First-principles data

We ran r2SCAN meta-GGA on tetragonal IrPt8(110) (space group I4/mmm) (11.7 Å film) and found that its work function φ is 5.71 eV.
When orthorhombic MgLa2(100) (space group Cmcm) (5.7 Å film) is calculated with HSE12s, the work function φ is 2.92 eV.
We ran r2SCAN+rVV10 on tetragonal Y4Al2O(100) (space group I4/mmm) (6.8 Å film) and found that its work function φ is 2.99 eV.
We ran DFT (PBEsol) on trigonal BaYPt2P2(11-20) (space group P-3m1) (10.3 Å film) and found that its work function φ is 3.63 eV.
When hexagonal CaHg2(11-20) (space group P6/mmm) (7.3 Å film) is calculated with BLYP, the work function φ is 2.12 eV.
We ran r2SCAN meta-GGA on orthorhombic Mg4Sn3(110) (space group Immm) (7.9 Å film) and found that its work function φ is 3.82 eV.
We ran DFT (PBEsol) on tetragonal TaVGe(100) (space group P4/nmm) (7.1 Å film) and found that its work function φ is 4.39 eV.
We ran WC on trigonal Mg7In2(0001) (space group P-31m) (7.8 Å film) and found that its work function φ is 3.37 eV.
We ran BEEF-vdW on a sheet of monoclinic NbSn3S8 (space group C2/m) (2 layers) (remark: doubtful: the cells may differ in a second way, such as a distortion that only some of them made, so their differences needn't come from the stated change) and found that its work function φ is 5.98 eV.
We ran DFT (PBEsol) on hexagonal FeIrGa(10-10) (space group P-62m) (4.1 Å film) and found that its work function φ is 4.86 eV.
We ran vdW-DF3-opt2 on a (10-10) film of Mg3RhCu2In3 (about 13 Å thick (on the ordered crystal's own axes), with Ga for the outermost In) and found that its work function φ is 4.07 eV.
When hexagonal HfCu2(11-20) (space group P6/mmm) (10.6 Å film) is calculated with r2SCAN+rVV10, the work function φ is 4.37 eV.
When 1T-palladium diselenide(11-20) (3.8 Å film) is calculated with DFT-LDA, the work function φ is 4.76 eV. As measured, PdSe2 (puckered pentagonal layered, Pbca) has a work function of 4.88 eV (film, 20 layers, Kelvin probe force microscopy).
We ran DFT (PBEsol) on tetragonal TaNb4Ga3(101) (space group I4/mcm) (9.1 Å film) and found that its work function φ is 4.21 eV.
We ran HSE12s on a (10-10) film of Ta2W9Mo (about 8 Å thick ({211} on the underlying cubic axes), with Co for the outermost W) (remark: doubtful) and found that its work function φ is 4.10 eV.
When a (110) film of VFeGa (about 10 Å thick) is calculated with optB88-vdW, the work function φ is 4.61 eV.